orthorhombic ordered In2Sn0.5Si0.5O5 (Amm2, #38) was studied in SevenNet-0+D3(BJ) (machine-learned potential), where its volume equals 13.5 Å³/atom. Within DFT-PBEsol, trigonal ordered Cd0.5Hg0.5Se0.5Te0.5 (P3m1, #156) (+6.75% shear strain between [0001] and [11-20]) is found to have a calculated band gap of 0.00 eV. monoclinic ScInAlN3 (C2/m, #12) was studied in PET-OMat-S+D3(BJ) (machine-learned potential), where its formation energy equals -1.04 eV/atom. tetragonal ordered Si0.5Ge0.5 (I-4m2, #119) was studied in LAK, where its volume equals 22.1 Å³/atom. orthorhombic Hf3SnO8 (Cmmm, #65) was studied in SevenNet-l3i5 (machine-learned potential), where its lowest optical phonon at the zone centre (negative if imaginary) equals -244.1 cm⁻¹. orthorhombic Mn3Fe9Co4 (Pmmm, #47) (-1.5% uniaxial strain along [001]) was studied in SevenNet-l3i5 (machine-learned potential), where its energy relative to the unstrained cell equals 0.339 meV/atom and its uniaxial stress, positive in tension equals -0.674 GPa. Within DFT-PBEsol, orthorhombic ordered Si0.5Sn0.5 (Imm2, #44) (+2% uniaxial strain along [100]) is found to have a lattice constant a of 4.304 Å, a lattice constant b of 4.245 Å, a lattice constant c of 29.71 Å, a density of 4.490 g/cm³, a mean distance to the nearest neighbour of 2.570 Å and a shortest distance from Si to its first shell of neighbours of 2.468 Å. monoclinic W3MnCo4P4 (Pm, #6) (+0.8% biaxial strain in the (010) plane) was studied in DFT-PBEsol, where its density of states within about 0.4 eV of the Fermi level equals 0.722 states/eV per atom, its spin polarisation near the Fermi level equals -1.71 %, its largest spin moment on one atom equals 2.656 μB and its energy relative to the unstrained cell equals 1.064 meV/atom. Measurements on unstrained KMnP (P4/nmm) find an ordered moment of 3.96 μB (powder, for Mn, 12 K, neutron diffraction). tetragonal KMnP (P4/nmm, #129) (+3% biaxial strain in the (001) plane) was studied in DFT-PBE (remark: not the ground state), where its density of states within about 0.2 eV of the Fermi level equals 0.859 states/eV per atom, its spin polarisation near the Fermi level equals -54.18 %, its largest spin moment on one atom equals 1.697 μB, its energy relative to the unstrained cell equals 10.65 meV/atom and its mean in-plane stress, positive in tension equals 2.148 GPa. Experimentally, MoSi2 (I4/mmm) at ambient pressure has a volume of 13.42 Å³/atom (diffraction). C11b MoSi2 (at 4 GPa) was studied in PET-OMat-S (machine-learned potential), where its volume equals 13.3 Å³/atom. tetragonal Rb2PbCdF6 (P4/mmm, #123) was studied in PET-MAD-S 1.6 (machine-learned potential), where its formation energy equals -2.69 eV/atom. Experimentally, unstrained SnSe (Fm-3m) has a volume of 27.27 Å³/atom (diffraction). alpha-SnSe (Pnma) (+2.4% biaxial strain in the (100) plane) was studied in DFT (LDA), where its volume equals 26.5 Å³/atom.